Simulation summary

Compound, Space group, System, Method, Volume per atom [Å³ per atom], expt.
B1 BeO, -, -, PBEsol, 5.9, BeO (P63mc): volume = 6.90 Å³/atom (diffraction)
HfZrTiS6, P312, -, HSE06+D3(BJ), 20.2, -
WNbGe2, P-6m2, -, r2SCAN+SOC, 16.4, -
GeO2, I41/amd, -, PBEsol, 10.5, GeO2 (P42/mnm): volume = 9.26 Å³/atom (diffraction)
Pb3Sn2S3Se2, No. 160, -, OFR2, 26.1, -
Pb3MgS4, No. 38, -, LDA, 22.9, -
AlSiCN, P3m1, +3% biaxial strain in the (11-20) plane, r²SCAN, 10.9, -
ZrTi2Co6Sn3, No. 71, -, PBEsol, 14.0, -
CsLiCdF6, P312, -, LDA, 16.4, -
BiSbTe3, No. 10, -, r2SCAN+D4, 34.2, -
ZnCdSSe, No. 26, -, r²SCAN, 24.0, -
BaTa2O6, No. 162, -, r²SCAN, 15.7, -